According to r2SCAN, NbTaSc₆O₁₄ [C2] has a mean atomic volume of 11.7 Å^3/atom.
In experiments on HfO2 (phase not stated), the electron affinity is 2.5 eV. At the PW91 level, the (100) facet of tetragonal hafnia (7.2 Å film) shows an EA of 2.09 eV.
At the PBEsol level, Sr2ZrTiO6 [I4/m] (remark: doubtful: it includes the strain energy of another functional's geometry) shows an E_f of -3.30 eV per atom.
According to PBEsol+D3(BJ), the (100) facet of AlGa₂As₃ [Imm2] (10.2 Å film) (remark: doubtful: it includes the strain energy of another functional's geometry) has a surface formation energy of 1.01 J m⁻².
According to r2SCAN+SOC, the (010) surface of PtPdSi2 [Pmc21] (17.8 Å film) has a density of electronic states g(E) within roughly 0.2 eV on either side of the Fermi level of 0.390 states/eV per atom.
Experiment gives GeBi2Te4 (R-3m) a band gap of 0.18 eV. According to vdW-DF-cx, GeBi₂Te₄ [R3̄m] has a calculated direct band gap of 0.568 eV.
Experimentally, bulk CsI (Pm-3m) has a band gap of 6.2 eV. At the PBEsol level, the (110) surface of CsCl-type CsI [Pm-3m] (12.7 Å film) shows a calculated VBM–CBM gap of 3.47 eV.
According to MACE-MPA-0 (machine-learned potential), a neutral Bi-on-Ni antisite defect (next to 3 Au, 3 Bi, 2 In and 3 Ni) in BiInAuNi₂ [P3m1] (30-atom cell, from the pure elements) has a ΔEf of 1.84 eV.
According to PBEsol, a substitutional Ga impurity at the Sn site in SnHfS₄ [Imma] (1 in 4) has a substitution energy of 0.55 eV.
At the PBEsol level, a neutral vacant Te site (next to 2 Ag, 3 Ta and 7 Te) in Ta₂AgLiTe₆ [C2/m] (30-atom cell) shows an average outward displacement of the defect's nearest neighbors of -0.290 Å and a displacement d_max of the most displaced host atom of 1.374 Å.
According to r2SCAN, TaV2B6 [R-3m] has an E_f of -0.72 eV per atom.
According to optB86b-vdW, a (001)-oriented film of AgZr₂ (about 12 Å thick) has a work function φ of 3.94 eV.
At the PBEsol level, α-VSO₅ shows a largest atomic spin magnetic moment of 0.667 μB.
At the PBEsol level, Pt2GeSi [Pmma] shows a density of electronic states g(E) within roughly 0.2 eV on either side of the Fermi level of 0.186 states/eV per atom.
According to PBE, the (100) facet of CoFeB₂ [Pmn2₁] (4.5 Å film) has a work function φ of 5.07 eV.
At the PBE level, NbTaP₄ [Cm] (remark: without LO-TO splitting) shows a highest phonon wavenumber at q = 0 (without LO–TO splitting) of 435 1/cm.
At the PBEsol level, a 2D sheet of In₆TeSe₃S₂ shows a cell parameter a of 6.917 Å and a thickness between the outermost atoms of 5.533 Å.
At the PBEsol level, Sr2HfTiO6 [Fm-3m] shows a Hill shear modulus of 106.5 GPa, a Hill-averaged Young's modulus of 267.1 GPa, a Poisson's ratio νH in the Hill approximation of 0.254, a longitudinal wave speed cL in a polycrystal of 7.060 km s⁻¹, a vt (polycrystal) of 4.055 km s⁻¹ and a Debye temperature from elastic constants of 573.9 K.
At the PBE level, a (100)-oriented film of manganese phosphide (MnP) (about 8 Å thick, with B for the outermost P) shows an average nearest-neighbour interatomic distance of 2.171 Å, a thickness between the outermost atoms of 5.775 Å and a distance from a substituted site to the nearest host atom in the film of 2.091 Å.
At the PET-OMat-S+D3(BJ) (machine-learned potential) level, AlInGa2As4 [P-42m] shows a mean atomic volume of 24.2 Å^3/atom.
According to PET-MAD-S 1.6 (machine-learned potential), MgNa₂Cl₄ [Pbam] has an E_f of -2.13 eV per atom.
Measurements on undoped Sb2S3 (orthorhombic) find a band gap of 1.7 eV (0 K, approximate). At the r2SCAN+D3(BJ) level, a substitutional Bi impurity at the S site (3-fold site) in antimony sulfide (Sb₂S₃) [C2/m] (1 in 18) shows a calculated largest energy gap near the Fermi level of 0.867 eV and a calculated ε(lowest unoccupied) − ε(highest occupied) of 0.000 eV.
According to PBEsol, a substitutional As impurity at the Ge site (next to 4 Si) in Si₃Ge₂Sn [P3m1] (under +1% of biaxial strain in the (0001) plane (on the ordered crystal's own axes), 1 in 8) (remark: doubtful) has a net magnetic moment of the simulation cell (spin only) of 0.293 μB and a largest atomic spin magnetic moment of 0.018 μB.
Experiment gives Au (fcc, Fm-3m) a mean surface energy of 1.4 J/m² (solid surface tension). According to EAM (force field), the (311) facet of face-centered cubic gold (11.1 Å film) has a surface formation energy of 1.50 J m⁻².